When PbCo2LaSi [#107] is calculated with DFT-LDA (remark: doubtful: it includes the strain energy of another functional's geometry), the E_form is -0.42 eV atom⁻¹.
When CuAuS4Cl2 [C2] is calculated with vdW-DF3-opt2, the E_form is -0.30 eV atom⁻¹.
We ran DFT (PBEsol) on Nb2YK3O8 [#164] and found that its Debye temperature from elastic constants is 317.2 K.
When Ca2N2Cl [#15] is calculated with PET-OMAD-S (machine-learned potential), the bulk modulus is 52 GPa.
We ran HSE06 hybrid DFT on Lu2NO [#166] and found that its average volume per atom is 13.1 Å3/atom.
When Hf2ZrVN4 [Pmmm] (on the lattice of Hf2ZrTiN4) is calculated with HSE06 hybrid DFT, the theoretical band-gap energy is 0.00 eV.
When chalcopyrite SnZnN2 (+1% biaxial strain parallel to (001), zero out-of-plane strain) is calculated with M06-SX, the theoretical minimum direct band gap is 1.534 eV, the strain energy Es is 1.618 meV per atom and the average in-plane stress (tensile positive) is 3.214 GPa.
We ran HSEsol on Al2PtCu [#65] and found that its average volume per atom is 13.5 Å3/atom.
When orthorhombic PbCl2 is calculated with r2SCAN meta-GGA, the Debye temperature from elastic constants is 154.8 K. Experiment gives PbCl2 (Pnma) a Debye temperature of 148.7 K (orthorhombic, single crystal, 298 K, from elastic constants, isotropic Hill average from single-crystal elastic constants, Brillouin scattering).
When ScAgSe2 [P-3m1] (at 2 GPa) is calculated with PET-OMAD-S (machine-learned potential), the average volume per atom is 20.2 Å3/atom.
When AuAg3 [#194] is calculated with EAM (force field), the frequency of the highest optical mode at Γ in the computed cell is 176.2 cm-1 and the alloy formation energy referenced to the P63/mmc phases of gold and silver is 10.94 meV per atom.
We ran vdW-DF3-opt2 on GaZr2N [#160] and found that its E_form is -1.27 eV atom⁻¹.
When V2ZrS4Se2 [#164] (-2.25% biaxial strain parallel to (0001), zero out-of-plane strain) is calculated with HSE06 hybrid DFT, the net magnetization is 0.22 μB/atom.
When antiperovskite SnSr3O is calculated with BEEF-vdW, the E_form is -1.55 eV atom⁻¹.
When ZnRb3F6 [#2] is calculated with DFT (PBEsol), the ρ is 4.000 g/cm^3, the ⟨dNN⟩ is 2.192 Å, the length of lattice vector a is 6.201 Å, the b-axis lattice constant is 6.247 Å, the c-axis lattice parameter is 6.410 Å and the ⟨d⟩ from the Rb site to its 6 NNs is 2.810 Å.
When Te [#148] (at 0.5 gigapascals) is calculated with r2SCAN meta-GGA (remark: without LO-TO splitting), the highest phonon wavenumber at q = 0 (without LO–TO splitting) is 136 cm-1. Measurements on Te (P3221) at ambient pressure find a highest zone-centre phonon of 141 cm⁻¹ (Raman at room temperature).
We ran DFT (PBEsol) on Cd4Te3S [P-43m] and found that its E_form is -0.42 eV atom⁻¹.
When Ba3In2P4 [C2/c] is calculated with MACE-MPA-0+D3(BJ) (machine-learned potential), the E_form is -0.81 eV atom⁻¹.
We ran r2SCAN+D3(BJ)-ATM on NaLi2TaO4 [C2/m] and found that its εs is 36.6.
We ran DFT (PBEsol) on Ga6AlN7 [R3m] and found that its directionally averaged hole effective mass (harmonic mean) is 0.455 m_e, its Voigt–Reuss–Hill shear modulus is 107.3 GPa, its modulus of elasticity (Hill average) is 270.9 GPa, its elastic modulus C11 is 366.1 GPa and its elastic modulus C12 is 118.0 GPa.
When CdK2GeTe4 [#82] is calculated with r2SCAN meta-GGA, the lowest zone-centre optic mode frequency (negative when imaginary) is 27.17 cm-1, the orientationally averaged electronic relative permittivity εr,∞ is 6.028 and the directionally averaged long-wavelength refractive index is 2.455.
When CoNbTiSi2 [#119] (at 5 gigapascals) is calculated with TM, the theoretical band-gap energy is 0.00 eV.
We ran PET-MAD-S 1.6 (machine-learned potential) on HfSnK2Se4 [#10] and found that its E_form is -1.29 eV atom⁻¹.
When NaSbOCl4 [#12] is calculated with SevenNet-0+D3(BJ) (machine-learned potential), the average volume per atom is 23.9 Å3/atom.